crystal; symmetry; case; functional; remark; result; measured
Rb2K2BeAsP; R3m; -2% axial strain in the [11-20] direction; PBEsol; without LO-TO splitting; highest optical phonon frequency at Γ 823 cm^-1; -
MgCu2GeO4; I-4; -; PBEsol; -; min. optical phonon freq. at Γ (imag. as negative) -77.88 cm^-1; -
Sn2Pt2S3Se5; Pm; -; rVV10; -; calculated band-gap energy 0.4 eV; -
TaNb3Ni2; Fmm2; -; SevenNet-l3i5 (machine-learned potential); without LO-TO splitting; highest optical phonon frequency at Γ 329 cm^-1; -
Ga7PAs5Sb; R3m; -; HSE06; -; calculated band-gap energy 0.5 eV; -
Zr3TiV2C6; P3m1; -; r2SCAN; -; volume per atom 11 Å3/atom; -
Ta2Co; I4/mcm; -3% biaxial strain parallel to (001); LDA; -; volume per atom 14 Å3/atom; unstrained Ta2Co (I4/mcm): volume 15.49 Å³/atom (diffraction)
Pb2LaNbO6; I4/m; -; MACE-MPA-0 (machine-learned potential); -; volume per atom 16 Å3/atom; -
manganese ditelluride (MnTe2); P63/mmc; -; PBEsol+DMFT; not the ground state; "maximum dynamically screened moment of a d shell in the paramagnetic state 3.359 μ_B; maximum instantaneous local moment of a d shell 3.547 μ_B"; -
YLiSe2; P-3m1; -; PET-OMat-S+D3(BJ) (machine-learned potential); -; "min. optical phonon freq. at Γ (imag. as negative) 125.2 cm^-1; isotropic average of the lattice thermal conductivity tensor at room temperature 2.968 W/m-K; κL perpendicular to c at room temperature 3.555 W/m-K; lattice thermal conductivity parallel to c (300 K) 1.794 W/m-K; directionally averaged lattice thermal conductivity at room temperature without isotope scattering 2.997 W/m-K"; -
Cu6InAl; P-6m2; -; rMS-RPBEl; -; DOS near EF (about ±0.2 eV) 0.320 states/eV per atom; -
Sr2NbSnO6; I4/m; -; PBEsol+DMFT; -; "maximum dynamically screened moment of a d shell in the paramagnetic state 0.606 μ_B; maximum instantaneous local moment of a d shell 1.465 μ_B; quasiparticle mass enhancement 1.956"; -
Ir2PtNiAl2; P4mm; lattice parameters set to Co2PtNiAl2 values; HSE06; -; DOS near EF (about ±0.2 eV) 0.371 states/eV per atom; -
HfPtSSe3; Pm; -; rVV10; without LO-TO splitting; highest optical phonon frequency at Γ 353 cm^-1; -
CsBeAs; P-6m2; -; r2SCAN; -; "calculated density 4.548 g/cm^3; avg. NN distance rNN 2.754 Å; a-axis lattice constant 3.916 Å; c 5.963 Å; min. NN distance for Be 2.261 Å"; -
Ti2W2C3; Imm2; -; r2SCAN; -; E_f -0.5 eV/atom; -
Sc7In; Fm-3m; -; PET-OMAD-S (machine-learned potential); -; K0 52 GPa; -
MgCdHgZnSe4; Pm; -; HSE06; -; ⟨dNN⟩ (Se site, 4-fold coordination) 2.596 Å; -
MgCd2ZnSSe3; Pm; -; HSE06; -; calculated band-gap energy 1.9 eV; -
Ba2SeSI2; C2; -; r²SCANh; -; mixing enthalpy with respect to C2/m BaSI and C2/m BaSeI 8.838 meV per atom; -
Ga4In2N4SbP; Cm; -; SOGGA; -; E_f -0.2 eV/atom; -
Cs2CaCd2S4; C2/m; -1.2% axial strain in the [100] direction; r2SCAN; -; "min. optical phonon freq. at Γ (imag. as negative) 41.11 cm^-1; ⟨ε∞⟩ 4.272; directionally averaged long-wavelength refractive index 2.067"; -
AlSnTe3; P-31m; -; rVV10; -; "C33 31.01 GPa; C44 1.29 GPa; Poisson's ratio (Voigt–Reuss–Hill average) 0.366"; -
CaScGe2; Amm2; -; PBEsol; -; "min. optical phonon freq. at Γ (imag. as negative) 91.01 cm^-1; dimensionless electron–phonon coupling λel-ph 0.353; electron mean free path λ (300 K) 5.338 nm"; -
cubic BAs; F-43m; +5.4% shear strain between [110] and [001]; PBEsol; -; "min. optical phonon freq. at Γ (imag. as negative) 666.2 cm^-1; isotropic average of the lattice thermal conductivity tensor at room temperature 1133 W/m-K; directionally averaged lattice thermal conductivity at room temperature without isotope scattering 1303 W/m-K"; unstrained BAs (zincblende, F-43m): thermal conductivity 11.4 W/(cm K)
InB3As2Sb2; P-4m2; lattice parameters set to InB3P2Sb2 values; PBEsol; -; min. optical phonon freq. at Γ (imag. as negative) 36.65 cm^-1; -
Mo5Pt; Cmmm; -; AM05; -; DOS near EF (about ±0.2 eV) 0.973 states/eV per atom; -
ZrGa2-type TiAl2; -; shear strain of +6.75% between the [100] and [001] directions; PBEsol; -; min. optical phonon freq. at Γ (imag. as negative) 216.3 cm^-1; -
Hf3NiIr2Cu3Al3; Imm2; -; MACE-MPA-0 (machine-learned potential); -; "VRH shear modulus G 35.41 GPa; isotropic Young's modulus in the Voigt–Reuss–Hill (VRH) scheme 99.28 GPa; highest Gamma-point phonon wavenumber of the calculated cell 284.9 cm^-1; mixing enthalpy with respect to F-43m HfIrCuAl and F-43m HfNiCuAl -7.523 meV per atom; Poisson's ratio (Voigt–Reuss–Hill average) 0.402; vL (polycrystal) 4.347 km s⁻¹"; -
hafnium(IV) nitride (Hf3N4); C2/m; -1.5% biaxial strain parallel to (001); r2SCAN; -; "strain energy per atom 7.955 meV per atom; mean in-plane normal stress in the tension-positive convention -6.598 GPa"; -
MgAu2SnSSe3; Cm; -; r²SCAN+SOC; doubtful: the gap is so narrow that the bands may be inverted; effective mass of electrons 0.12 m_e; -
HfTi3C2N2; Pmmm; -; PBEsol; -; volume per atom 10 Å3/atom; -